Calculated properties

AlIr<sub>2</sub>Ti in P4/mmm, No. 123 by DFT (PBEsol) => density of electronic states g(E) within roughly 0.2 eV on either side of the Fermi level 0.393 states/eV per atom, avg. Fermi velocity v<sub>F</sub> 5.068 10⁵ m/s
Al<sub>5</sub>BN<sub>6</sub> in R3, No. 146, +0.5% isotropic strain within the (0001) plane by PBE0@PBE => calculated band gap E<sub>g</sub> 6.34 eV
WSe3 in P4/nmm by PET-OMAD-S (machine-learned potential) => average volume per atom 32.4 Å^3/atom
ScBN<sub>2</sub> in Cm, No. 8, at the lattice parameters of AlBN<sub>2</sub> by rev-vdW-DF2 => mean nearest-neighbour (NN) spacing 1.659 Å, d<sub>avg</sub> (Sc site to first-shell neighbours) 2.148 Å
Mn3PtN in R-3m, at 16 GPa by DFT (PBEsol) => ΔV/V<sub>0</sub> -8.389 %
2H-silicon carbide, initial structure: wurtzite by DFT (PBEsol) => energy per atom referenced to form 1 in space group P63mc 3.36 meV per atom
TiGaInAs<sub>3</sub> in P3m1, No. 156 by SevenNet-0 (machine-learned potential) => formation energy -0.30 eV/atom
As<sub>5</sub>P<sub>3</sub>O<sub>12</sub> in P1, No. 1 by PBE+D3(BJ) => mass per unit volume 3.653 g/cm^3, mean nearest-neighbour (NN) spacing 1.712 Å, lattice parameter along the a axis 4.527 Å, b 5.197 Å, length of lattice vector c 12.79 Å
Zr<sub>3</sub>C<sub>2</sub> in P6<sub>3</sub>/mmc, No. 194 by DFT (PBEsol) => density of electronic states g(E) within roughly 0.2 eV on either side of the Fermi level 0.237 states/eV per atom
GaAl2As3 in I-4m2, -1% uniaxial strain along [001] by PET-MAD-S 1.6 (machine-learned potential) => average volume per atom 22.8 Å^3/atom
InB3N4 in Pm by rev-vdW-DF2 => mean In-site bond distance (CN = 4) 2.149 Å
GeSi<sub>13</sub> in R3m, No. 160 by GFN1-xTB (tight binding) => v<sub>t</sub> (polycrystal) 4.419 km s⁻¹, elastic-constant Debye temperature T<sub>D</sub> 521.4 K
famatinite (Cu<sub>3</sub>SbS<sub>4</sub>), +0.75% isotropic strain within the (001) plane by r2SCAN meta-GGA => calculated band gap E<sub>g</sub> 0.00 eV; vs experimental value: unstrained Cu3SbS4 (famatinite, I-42m): band gap 0.74 eV (298 K)
FeCa<sub>2</sub>SbO<sub>6</sub> in P2<sub>1</sub>/m, No. 11, +1.5% isotropic strain within the (100) plane by DFT (PBE) (remark: not the ground state; doubtful) => density of electronic states g(E) within roughly 0.4 eV on either side of the Fermi level 0.175 states/eV per atom, spin polarization ratio near the Fermi energy -41.88 %
GaPO4 in I-4 by DFT (PBE) => average volume per atom 15.6 Å^3/atom; vs experimental value: GaPO4 (P3121): volume 12.74 Å³/atom (293 K, diffraction)
SnSiO<sub>3</sub> in R-3, No. 148 by MACE-MPA-0 (machine-learned potential) => K<sub>0</sub> 66 GPa